{"formula": "AgAlS₂", "sg": "C2", "xc": "DFT (PBEsol)", "cell volume per atom [Å³ per atom]": 21.1, "lab value": "AgAlS2 (P3m1): volume = 18.14 Å³/atom (diffraction)"}